First-principles data

tetragonal Pb2TiZrO6 (space group #123) (at 4.5 GPa) was studied in PET-OMAD-S (machine-learned potential), where its volume per atom equals 13 Å^3/atom. hexagonal boron nitride (+2.4% biaxial strain in the (0001) plane) was studied in PBE0@PBE, where its calculated lowest direct bandgap equals 5.359 eV. When BN (hexagonal (layered), P63/mmc) is measured, the smallest direct gap is 6.42 eV (film, 300 K, photocurrent excitation spectroscopy). Within MACE-MPA-0 (machine-learned potential), smithsonite (zinc(II) carbonate) (space group #167) (+1.5% biaxial strain in the (0001) plane) is found to have a volume per atom of 10 Å^3/atom. Experimentally, unstrained ZnCO3 (R-3c) has a volume of 9.39 Å³/atom (diffraction). Within SevenNet-l3i5 (machine-learned potential), orthorhombic BaPbHf2O6 (space group #25) is found to have a ΔHf of -3.0 eV/atom. tetragonal Nd5CoBi9 (space group #85) was studied in PBE, where its volume per atom equals 31 Å^3/atom. rhombohedral SnSi7C8 (space group #160) was studied in PBE, where its lattice parameter along the a axis equals 3.156 Å, its lattice parameter c equals 62.23 Å, its density equals 3.818 g/cc, its avg. NN distance rNN equals 1.903 Å, its minimum first-shell coordination distance d_min of Sn equals 2.057 Å and its first-shell Sn bond distance (max.) equals 2.212 Å. tetragonal K3ZnH5 (space group #140) (-1.5% biaxial strain in the (001) plane) was studied in PET-MAD-S 1.6 (machine-learned potential), where its energy difference ΔE with respect to the unstrained lattice equals 0.844 meV atom⁻¹ and its average in-plane stress (tensile positive) equals -0.541 GPa. Within PET-OMAD-S (machine-learned potential), rhombohedral Cd3HgSe4 (space group #160) is found to have a ΔHf of -0.5 eV/atom. tetragonal Rh2Cu (space group #140) (+1.5% biaxial strain in the (100) plane, other dimensions held) was studied in LDA, where its magnetic moment per atom equals 0.5 μB/atom. wurtzite aluminium antimonide was studied in PBE, where its density equals 4.102 g/cc, its avg. NN distance rNN equals 2.691 Å, its lattice parameter along the a axis equals 4.387 Å, its lattice parameter c equals 7.224 Å and its average of the 4 shortest interatomic distances from the Sb site equals 2.694 Å. Experiment gives AlSb (cubic, F-43m) a density of 4.26 g/cm³ (298 K). orthorhombic CoFe (space group #25) was studied in PBEsol, where its density of states within about 0.2 eV of the Fermi energy equals 0.880 states/eV per atom, its spin polarisation in the vicinity of the Fermi level equals -63.97 % and its largest single-site spin moment (m_max) equals 2.655 Bohr magnetons. Experiment gives Fe0.5Co0.5 (alloy) an ordered moment of 2.9 μB (for Fe, neutron diffraction). Within rVV10, hexagonal YPbSbI2 (space group #187) is found to have a calculated band gap Eg of 0.4 eV. Within PBE, orthorhombic tantalum(V) oxide (Ta2O5) (space group #65) (+1.5% biaxial strain in the (001) plane) is found to have a first-shell O bond distance (max.) of 2.264 Å and an out-of-plane strain normal to (001) of -0.163 %. Within optB88-vdW, V5B2Si T2 phase (+2.4% uniaxial strain along [100]) is found to have a density of states within about 0.4 eV of the Fermi energy of 0.516 states/eV per atom. Within LDA, orthorhombic perovskite calcium hafnium oxide (+1.5% biaxial strain in the (100) plane) is found to have an average electron effective mass of 0.78 m_0. cubic perovskite RbMnF3 (space group Pm-3m) was studied in LDA, where its volume per atom equals 14 Å^3/atom. Within PET-OMAD-S (machine-learned potential), cubic LiPtIn2 (space group #225) is found to have a B0 of 94 GPa. monoclinic Ga5AlP4As2 (space group #8) (-3% biaxial strain in the (100) plane) was studied in PBEsol, where its volume per atom equals 20 Å^3/atom. Within PET-MAD-S 1.6 (machine-learned potential), tetragonal Pb5S3Te2 (space group #139) (+0.75% biaxial strain in the (110) plane) is found to have an energy difference ΔE with respect to the unstrained lattice of 1.248 meV atom⁻¹ and an average in-plane stress (tensile positive) of 0.873 GPa. orthorhombic AgMnMoO4 (space group #74) was studied in PBE+U, where its magnetic moment per atom equals 0.9 μB/atom. Within PBE, hexagonal germanium(IV) selenide (GeSe2) (space group #180) is found to have a calculated band gap Eg of 0.0 eV. Measurements on GeSe2 (amorphous) find an optical gap of 2.2 eV (optical absorption). Within PBEsol, cubic NaAg2 (space group #227) (at 2.5 GPa) (remark: doubtful) is found to have a volume per atom of 19 Å^3/atom. In the lab, NaAg2 (Fd-3m) at ambient pressure shows a volume of 20.72 Å³/atom (diffraction). monoclinic InScAlN3 (space group #8) was studied in PBE (remark: doubtful), where its orientationally averaged effective hole mass (harmonic average) equals 1.120 m_0. wurtzite gallium(III) arsenide (+1.5% uniaxial strain along [0001], other dimensions held) was studied in r2SCAN (remark: without LO-TO splitting), where its highest phonon wavenumber at q = 0 (without LO–TO splitting) equals 268 cm⁻¹. In experiments on GaAs (P63mc), the highest zone-centre phonon is 267 cm⁻¹ (nanostructure, Raman scattering at room temperature). Within EAM (force field), orthorhombic AgCu2Al (space group #44) (-1.6% uniaxial strain along [001]) is found to have a volume per atom of 15 Å^3/atom. Within PBEsol, CSi3 (space group R3m) (-1.2% biaxial strain in the (0001) plane) (remark: doubtful) is found to have an energy difference ΔE with respect to the unstrained lattice of 2.575 meV atom⁻¹. L12 Fe3Ga (+1.5% biaxial strain in the (001) plane, other dimensions held) was studied in PBEsol, where its magnetic moment per atom equals 1.7 μB/atom. Within PBEsol, rhombohedral Na6CTe (space group #166) is found to have a volume per atom of 27 Å^3/atom. rhombohedral GaAlAsSb (space group #160) was studied in SCAN (remark: doubtful: it includes the strain energy of another functional's geometry), where its ΔHf equals -0.3 eV/atom. Within r2SCAN, InGa2B3N6 (space group P3m1) (at 4.5 GPa) is found to have an average electron effective mass of 0.54 m_0. geikielite (MgTiO3) (space group R-3) was studied in HSEsol, where its calculated lowest direct bandgap equals 5.225 eV. When it is measured, the band gap is 3.7 eV (298 K). Nb2ZrPdSi4 (space group Pm) was studied in PET-OMat-S (machine-learned potential), where its lowest ω_opt(Γ) (< 0 if imaginary) equals 48.76 cm⁻¹.